formula & space group & case & functional & remark & result & experiment \\
\hline
barium lead sulfide Ba2PbS3 & P-3m1 & - & WC & - & Hill shear modulus 26.70 GPa; aggregate Young's modulus Y (VRH) 68.17 GPa; single-crystal elastic constant C11 84.15 GPa; single-crystal elastic constant C12 28.14 GPa; single-crystal elastic constant C13 40.01 GPa & - \\
ordered GeSe0.6Te0.4 & C2/m & external pressure of 1.5 GPa & r²SCAN & - & calculated lowest direct bandgap 0.181 eV & - \\
Ba-Ca-Cu-Al compound BaCa2Cu2Al2 & R-3m & - & r²SCAN & - & volume 27.7 Å³ per atom & - \\
calcium tungsten indium oxide Ca2WInO6 & Fm-3m & at the lattice parameters of Ba2WInO6 & HLE17 & doubtful: the average over energy may be far from the value at the Fermi level itself, and can even change the other way & electronic density of states near the Fermi level (within about 0.2 eV) 0.854 states/eV per atom & - \\
HfPd2Cu & P4/mmm & - & r²SCAN & - & volume 15.6 Å³ per atom & - \\
MgCdCo2Ni2In2 & P-4m2 & - & HSE06 & - & electronic density of states near the Fermi level (within about 0.2 eV) 0.295 states/eV per atom; degree of spin polarisation around EF -11.70 %; maximum spin magnetic moment on a single atom 1.838 Bohr magnetons & - \\
rubidium magnesium hydride Rb2MgH4 & I4/mmm & - & AM05 & - & bulk modulus K 22 GPa & - \\
Au2GeSe3 & Cmc21 & (100) biaxial strain, ε = -0.75% & r²SCAN+D3(BJ) & - & hole effective mass (harmonic mean over directions) 0.728 mₑ; elastic strain energy 0.401 meV atom⁻¹; average in-plane stress (tensile positive) -0.337 GPa & - \\
Sr2Bi2O2S3 & C2/m & - & MACE-MPA-0 (machine-learned potential) & - & lowest q = 0 optical phonon frequency ν_opt (minus sign if imaginary) 48.83 1/cm & - \\
SiCl2F3I & Cmce & - & MS0 & doubtful: it includes the strain energy of another functional's geometry & formation energy -1.73 eV/atom & - \\
BaFeNiP2 & F222 & - & PBEsol+DMFT & - & calculated VBM–CBM gap 0.00 eV & - \\
Co & P4132 & (110) biaxial strain, ε = -4.5% & EAM (force field) & - & volume 11.2 Å³ per atom & unstrained Co (Fm-3m): volume 11.17 Å³/atom (diffraction) \\
In3Al3N2As4 & P3m1 & - & PBEsol & - & volume 20.8 Å³ per atom & - \\
Mg2HgSe2Te & Cm & - & r²SCAN & - & volume 29.5 Å³ per atom & - \\
Ru6Al5Ga3 & Pm & - & SevenNet-l3i5 (machine-learned potential) & - & formation energy -0.47 eV/atom & - \\
yttrium scandium indium nitride Y3Sc2In2N7 & I4/mmm & - & HSE06 & - & calculated lowest direct bandgap 1.359 eV & - \\
yttrium scandium gallium oxide YScGa2O6 & P-3 & - & r²SCAN & - & conduction-band effective mass 0.41 mₑ & - \\
gadolinium cobalt germanide GdCoGe3 & Cmmm & - & PET-OMat-S (machine-learned potential) & - & volume 18.6 Å³ per atom & - \\
manganese bromide MnBr3 & R-3 & ISPIN = 1 & PBE0-1/3 & - & calculated VBM–CBM gap 4.15 eV & - \\
Ca-Mg-Co-Ga compound CaMgCoGa2 & P4/mmm & - & LDA & doubtful: the smearing may have much effect on the result & maximum spin magnetic moment on a single atom 0.000 Bohr magnetons & - \\
La-Pd-Cu-Zn compound LaPdCuZn & R3m & (0001) biaxial strain, ε = -1.5% & r²SCAN & - & volume 19.8 Å³ per atom & - \\
Ta-Ru-Pt compound Ta2RuPt & Cmmm & - & LDA & - & electronic density of states near the Fermi level (within about 0.2 eV) 0.544 states/eV per atom & - \\
MnAs2O6 & P-31m & at the lattice parameters of MnSb2O6 & LDA & - & magnetic moment 0.55 μ_B/atom & - \\
Mg-Y-Ni compound MgY2Ni9 & R3m & (10-10) biaxial strain, ε = +1.5% & r²SCAN & - & electronic density of states near the Fermi level (within about 0.4 eV) 0.837 states/eV per atom; degree of spin polarisation around EF -41.42 %; maximum spin magnetic moment on a single atom 0.414 Bohr magnetons & - \\
barium strontium niobium oxide Ba3SrNb2O9 & P63/mmc & (0001) biaxial strain, ε = +3% & r²SCAN & - & volume 17.2 Å³ per atom & unstrained Ba3SrNb2O9 (P63/mmc): volume 16.33 Å³/atom (diffraction) \\
TlSbF6 & R-3 & - & r²SCAN & without LO-TO splitting & maximum zone-center phonon frequency (no LO-TO splitting) 644 1/cm & - \\
ZnInGeAs3 & Cm & (001) biaxial strain, ε = +1.5% & PBEsol & - & volume 24.7 Å³ per atom & - \\
KNbO3 & Pm-3m & at 4 GPa & r²SCAN & - & volume 12.5 Å³ per atom & KNbO3 (P4mm) at ambient pressure: volume 12.98 Å³/atom (diffraction) \\
Mg5CuNi2O8 & P4/mmm & - & PBEsol & doubtful & lowest q = 0 optical phonon frequency ν_opt (minus sign if imaginary) 135.6 1/cm & - \\
tin selenide Sn2Se & P63/mmc & - & r²SCAN+SOC & doubtful & electronic density of states near the Fermi level (within about 0.2 eV) 0.418 states/eV per atom & - \\
barium chromium fluoride BaCrF6 & Fm-3m & at the lattice parameters of SrCrF6 & PBEsol+DMFT & - & largest screened d-shell local moment in the paramagnetic phase 1.931 Bohr magnetons; maximum short-time (τ = 0) d-shell moment 2.182 Bohr magnetons & - \\
iridium gold sulfide IrAuS4 & P2/m & (001) biaxial strain, ε = +2.25% & r²SCAN & doubtful & conduction-band effective mass 0.52 mₑ & - \\